Simulation summary

| Compound | Symmetry | Case | Theory | Remark | Volume [Å^3/atom] | observed |
|---|---|---|---|---|---|---|
| orthorhombic TaNiGa | Cmcm, #63 | biaxially strained by -3% in the (010) plane | r2SCAN | - | 14 | - |
| tetragonal Sc2Sn | P4/nmm, #129 | - | PBEsol | - | 23 | - |
| rhombohedral Sc2SSe2 | R3m, #160 | - | SevenNet-l3i5+D3(BJ) (machine-learned potential) | - | 23 | - |
| tetragonal ZrV3 | P4/nmm, #129 | - | r2SCAN | - | 16 | - |
| monoclinic TeAsI | P2_1/m, #11 | - | r2SCAN+D3(BJ) | - | 33 | - |
| monoclinic PbSr4O5 | C2/m, #12 | - | PBEsol | - | 17 | - |
| PtNb2Se6 | C2/m | at 3 GPa | rev-vdW-DF2 | - | 21 | - |
| GeF4 | C2/c | - | rVV10 | - | 14 | GeF4 (I-43m): volume 16.50 Å³/atom (diffraction) |
| rhombohedral LaRu2FeO6 | R3, #146 | - | SevenNet-l3i5 (machine-learned potential) | - | 12 | - |
| C6H2F4O2 | P21/c | - | r2SCAN+D3(BJ) | - | 10 | - |
| tetragonal PtZn3 | I4/mmm, #139 | - | BLYP | - | 16 | - |
| rhombohedral In2Ga3P4Sb | R3m, #160 | uniaxial strain ∥ [11-20]: -4.5% | BEEF-vdW | - | 25 | - |
| tetragonal Zr2WSi2 | P4/mbm, #127 | - | TM | - | 17 | - |
| TiNbZn4 | F-43m | -3% biaxial strain in the (001) plane | r2SCAN | - | 14 | - |
| hexagonal RbY2TlSe4 | P-6m2, #187 | - | PBEsol | - | 29 | - |
| rhombohedral Mn3NiS6 | R-3, #148 | - | r2SCAN | doubtful | 17 | - |